PET-OMat-S (machine-learned potential) predicts that intermetallic Pd4Au3Ag2In3 (#164) (at 3 GPa) has a volume of 17.3 Å³ per atom.
r²SCAN predicts that B32 LiZn has a lowest zone-center optical phonon frequency (negative if imaginary) of 141.9 cm-1.
In experiments on LiGaO2 (Pna21), the optical gap is 5.6 eV (at an unstated temperature, on a sample made by ion exchange). HSE06@PBE gives lithium gallium oxide (#33) a calculated electronic band gap of 5.28 eV.
PBE+D3(BJ) gives the potassium lanthanum tin oxide KLaSn2O6 (#123) (-1.5% uniaxial strain along [001]) an electron effective mass m* of 0.20 m0.
MEAM (force field) predicts that CoFe3 (P4/mmm) has a lowest zone-center optical phonon frequency (negative if imaginary) of 214.8 cm-1.
In the lab, GeBi4Te7 (P-3m1) shows a formation enthalpy of -231.7 kJ/mol, or -0.2001 eV/atom (powder, 298 K, EMF of concentration cells). vdW-DF-cx predicts that GeBi4Te7 (P-3m1) (remark: doubtful: it includes the strain energy of another functional's geometry) has a ΔE_f of -0.22 eV/atom.
PBEsol gives ordered InP0.5As0.5 (#115) (+1.5% uniaxial strain along [001]) an a of 4.211 angstrom, a unit-cell edge length c of 6.070 angstrom, a calculated density of 5.177 g/cm3, an average nearest-neighbor distance of 2.581 angstrom, a shortest As–neighbor distance in the first coordination shell of 2.625 angstrom and a distance from As to its farthest first-shell neighbor of 2.625 angstrom.
In experiments on SiC (F-43m), the volume is 10.35 Å³/atom (diffraction). PBE predicts that 3C-silicon carbide has a volume of 10.5 Å³ per atom.
PBE gives InGaNAs (#156) a volume of 19.7 Å³ per atom.
HSE06 gives an ultrathin sheet of ordered SiAs0.5P0.5 (+4% biaxial strain in its plane) (remark: doubtful) an E_vac − E_CBM of 3.94 eV.
PBE+D3(BJ) predicts that ordered Hf0.5Zr0.5Br1.5Cl1.5 (#157) (at 1 GPa) has a relative change in volume ΔV/V_0 of -5.995 %.
LDA predicts that Al2GaBAs4 (#111) (+2.4% biaxial strain in the (001) plane) has an orientationally averaged effective hole mass (harmonic average) of 0.150 m0, an energy relative to the unstrained structure of 9.410 meV per atom and an average in-plane stress (σ_xx + σ_yy)/2 (tensile > 0) of 3.118 GPa.
r²SCAN predicts that Ta2Nb2CN3 (#139) (at 10 GPa) has a volume of 10.5 Å³ per atom.
PBE gives Na4SiO4 (P-1) (-3% uniaxial strain along [010], other dimensions held) an energy relative to the unstrained structure of 4.259 meV per atom and a σ_uniaxial (tensile > 0) of -3.448 GPa.
As measured, FeTe2 (ε, Pnnm) has a formation enthalpy of -17.3 kcal/mol (298 K). SevenNet-0 (machine-learned potential) gives iron ditelluride (#194) (remark: doubtful: it includes the strain energy of another functional's geometry) a ΔE_f of -0.07 eV/atom.
r²SCAN predicts that ordered Mg2Sn0.5Ge0.5 (#123) has an elastic stiffness coefficient c33 of 104.5 GPa, an elastic stiffness coefficient c44 of 42.22 GPa, an isotropic Poisson ratio (VRH) of 0.181, an isotropic aggregate V_P of 5.609 km/s, a S-wave velocity of the polycrystalline material of 3.499 km/s and a Debye temperature Θ_D from the average sound velocity of 400.0 K.
SevenNet-0 (machine-learned potential) predicts that the tantalum tungsten molybdenum phosphide TaWMoP3 (#146) (remark: without LO-TO splitting) has a highest optical phonon frequency at Γ of 323 cm-1.
WC gives intermetallic Rh2Cu (#140) a density of states within about 0.2 eV of the Fermi energy of 1.529 states/eV per atom, a spin polarisation near the Fermi level of -3.91 % and a largest local spin magnetic moment μ_spin of 0.720 μ_B.
PET-OMAD-S (machine-learned potential) gives intermetallic Ta2NbWCo12 (#139) (+1.6% biaxial strain in the (001) plane, other dimensions held) an energy relative to the unstrained structure of 10.32 meV per atom and an average in-plane stress (σ_xx + σ_yy)/2 (tensile > 0) of 8.934 GPa.
PBE predicts that the lead mercury zinc telluride Pb3Hg2ZnTe6 (#156) (on the lattice of Cd3Hg2ZnTe6) has an average nearest-neighbor distance of 2.797 angstrom and a ⟨d_NN⟩ (Pb site, 4-fold coordination) of 2.983 angstrom.
PBEsol predicts that the scandium gallium oxide ScGaO3 (#12) has a calculated electronic band gap of 3.99 eV.
LDA predicts that rubidium telluride (#194) (at 3 GPa) (remark: without LO-TO splitting) has a highest optical phonon frequency at Γ of 137 cm-1.
LDA predicts that SnRuSe4 (Cmmm) has a calculated electronic band gap of 0.00 eV.
In the lab, GaN (P63mc) at ambient pressure shows a highest zone-centre phonon of 692 cm⁻¹ (300 K, inelastic x-ray scattering). PBE gives wurtzite GaN (P63mc) (at 9 GPa) (remark: without LO-TO splitting) a highest optical phonon frequency at Γ of 695 cm-1.
PBE+D3(BJ) predicts that orthorhombic silicon disulfide (#72) has an electron effective mass m* of 0.91 m0.
r²SCANh gives Li2TaSbO6 (#148) a calculated electronic band gap of 4.31 eV.
PET-MAD-S 1.6 (machine-learned potential) gives GeSn4C (Cm) a VRH shear modulus G of 27.88 GPa and a Young's modulus (Voigt–Reuss–Hill average) of 72.24 GPa.
PBE gives ordered In0.8Ga0.2Bi (#160) a ΔE_f of 0.02 eV/atom.
MACE-MPA-0 (machine-learned potential) predicts that ordered Ta0.5Nb0.5N (#156) has a VRH shear modulus G of 42.82 GPa, a Young's modulus (Voigt–Reuss–Hill average) of 120.8 GPa, an elastic stiffness coefficient c11 of 280.6 GPa, an elastic stiffness coefficient c12 of 198.5 GPa, an elastic stiffness coefficient c13 of 195.5 GPa and an elastic stiffness coefficient c33 of 301.7 GPa.
HSE06@PBE predicts that ordered Sn0.25Si0.75O2 (#65) has a calculated direct band gap of 5.392 eV.
PBEsol gives the cobalt ruthenium silicide Co2RuSi6 (#164) (remark: doubtful: it includes the strain energy of another functional's geometry) a ΔE_f of -0.48 eV/atom.
GFN1-xTB (tight binding) gives γ-silicon nitride (#227) (+2.4% biaxial strain in the (001) plane, other dimensions held) an orientationally averaged effective hole mass (harmonic average) of 0.860 m0, an energy relative to the unstrained structure of 18.21 meV per atom and an average in-plane stress (σ_xx + σ_yy)/2 (tensile > 0) of 12.75 GPa.